Simulation summary

Formula	Space group	System	Method	Average volume per atom [Å³/atom]	experiment
chalcopyrite AgAlS2	I-42d	-2% biaxial strain in the (100) plane	BEEF-vdW	21.7	unstrained AgAlS2 (I-42d): volume 20.80 Å³/atom (diffraction)